Simulation summary

At the DFT-LDA level, CoCuPt8 in Cmmm shows a net magnetization of 0.26 Bohr magnetons per atom. According to HSE06 hybrid DFT, Ca3FeCu2O6 in C2/m has a net magnetization of 0.33 Bohr magnetons per atom. According to r2SCAN meta-GGA, LaMnCoGe2 in I-4m2 (remark: doubtful) has a net magnetization of 0.48 Bohr magnetons per atom. At the DFT-LDA level, MgMnCo2 in P4/mmm (-2.25% biaxial strain in the (001) plane, other dimensions held) shows a net magnetization of 0.83 Bohr magnetons per atom. According to LDA+U, CuAgSe4O10 in P-1 has a net magnetization of 0.00 Bohr magnetons per atom. At the BLYP level, IrPdO4 in Cmmm (+1.5% biaxial strain in the (001) plane) shows a net magnetization of 0.00 Bohr magnetons per atom. As measured, Fe3Al (Fm-3m) has a saturation moment per atom of 1.3 μB. According to HSE06 hybrid DFT, Fe3Al in Fm-3m has a net magnetization of 2.18 Bohr magnetons per atom. At the rMS-RPBEl level, Mn3N in P6_322 (remark: not the ground state) shows a net magnetization of 2.20 Bohr magnetons per atom. As measured, Co0.5Ni0.5 (alloy, Fm-3m) has a saturation moment per atom of 1.14 μB. At the WC level, NiCo in Pm-3m shows a net magnetization of 1.18 Bohr magnetons per atom. According to HSE06 hybrid DFT, YMn2Ge2 in I4/mmm has a net magnetization of 1.60 Bohr magnetons per atom. At the mTASK level, Co2Pt3Cu in P4/mmm shows a net magnetization of 0.89 Bohr magnetons per atom. At the rev-vdW-DF2 level, Hf2Zr2TiCrN6 in C2 (remark: not the ground state) shows a net magnetization of 0.22 Bohr magnetons per atom. At the DFT-LDA level, MoVTe4 in P-6m2 (-3% uniaxial strain along [1-100]) shows a net magnetization of 0.15 Bohr magnetons per atom. At the HSE06 hybrid DFT level, Ti5Ag3 in P-4m2 shows a net magnetization of 0.79 Bohr magnetons per atom. When Fe0.6Ni0.4 (alloy, Fm-3m) is measured, the saturation moment per atom is 1.8 μB (experimental value quoted from Swartzendruber et al.). At the PBEsol+SOC level, Fe3Ni2 in C2/m shows a net magnetization of 1.75 Bohr magnetons per atom. According to PBEsol+SOC, YNi3Mn2 in P6/mmm has a net magnetization of 1.34 Bohr magnetons per atom.